DFT-LDA predicts that cubic CCd3Ga (Pm-3m, #221) has a ν (Hill average) of 0.420, a longitudinal acoustic velocity (polycrystalline average) of 3.634 km/s, a polycrystalline transverse sound velocity of 1.348 km/s and a θ_D^el of 172.3 K.
GW (G₀W₀@PBE) predicts that Ga2AlP2As (P3m1) (-1% uniaxial strain along [1-100]) has a theoretical bandgap energy of 1.91 eV.
In experiments on CuSbS2 (chalcostibite, Pnma), the highest zone-centre phonon is 335 cm⁻¹ (film, Raman). PET-OMAD-S (machine-learned potential) gives orthorhombic copper antimony disulphide (Amm2, #38) (remark: without LO-TO splitting) a maximum zone-center phonon frequency (no LO-TO splitting) of 283 cm-1.
r2SCAN meta-GGA predicts that cubic CoMn (Pm-3m, #221) has a mean atomic volume of 11.5 A^3/atom.